First-principles data

When SiO2 (C2221) is calculated with rigid-ion Morse (force field), the mean atomic volume is 15.2 Å³ per atom. Experiment gives it a volume of 15.08 Å³/atom (diffraction).
We ran PET-OMat-S (machine-learned potential) on α-Sn (Fd-3m, #227) and found that its mean atomic volume is 36.8 Å³ per atom. As measured, Sn (Fd-3m) has a volume of 34.19 Å³/atom (diffraction).
When BeZn2S2Te (Imm2) is calculated with GGA-PBE, the mean atomic volume is 20.9 Å³ per atom.
When Lu2AlGaO6 (R3, #146) is calculated with GGA-PBE, the mean atomic volume is 11.1 Å³ per atom.
When CaMg2 (P63/mmc) is calculated with MACE-MPA-0 (machine-learned potential), the mean atomic volume is 28.4 Å³ per atom. In experiments on it, the volume is 28.74 Å³/atom (293 K, diffraction).
We ran GGA-PBE on K2PtC2 (P-3m1, #164) and found that its mean atomic volume is 24.6 Å³ per atom.
When HfTa2Si6 (C222) is calculated with GGA-PBEsol, the mean atomic volume is 14.8 Å³ per atom.
When WP2 (Cmc21) is calculated with SevenNet-l3i5 (machine-learned potential), the mean atomic volume is 14.9 Å³ per atom. As measured, it has a volume of 14.64 Å³/atom (diffraction).
When BiSb3Te6 (Pm, #6) is calculated with DFT-LDA, the mean atomic volume is 31.8 Å³ per atom.
We ran PBE+D3 on ordered Cd0.25Hg0.75Te (P-43m, #215) and found that its mean atomic volume is 34.9 Å³ per atom.
When L12 MnPt3 (Pm-3m, #221) is calculated with PET-OMat-S (machine-learned potential), the mean atomic volume is 15.1 Å³ per atom. As measured, it has a volume of 14.80 Å³/atom (diffraction).
When Ta3Ge4Si2 (C222) is calculated with PET-OMat-S (machine-learned potential), the mean atomic volume is 15.9 Å³ per atom.
When AlRu (R-3m, #166) is calculated with GGA-PBE, the mean atomic volume is 13.6 Å³ per atom. As measured, AlRu (Pm-3m) has a volume of 13.39 Å³/atom (diffraction).
When In3Ga5P6AsSb (Cm, #8) is calculated with AM05, the mean atomic volume is 23.9 Å³ per atom.
When AgGaO2 (P3m1, #156) is calculated with WC, the mean atomic volume is 13.4 Å³ per atom. In experiments on AgGaO2 (Pna21), the volume is 13.59 Å³/atom (293 K, diffraction).
We ran GGA-PBEsol on ZrMoP2 (Imm2, #44) and found that its mean atomic volume is 16.0 Å³ per atom.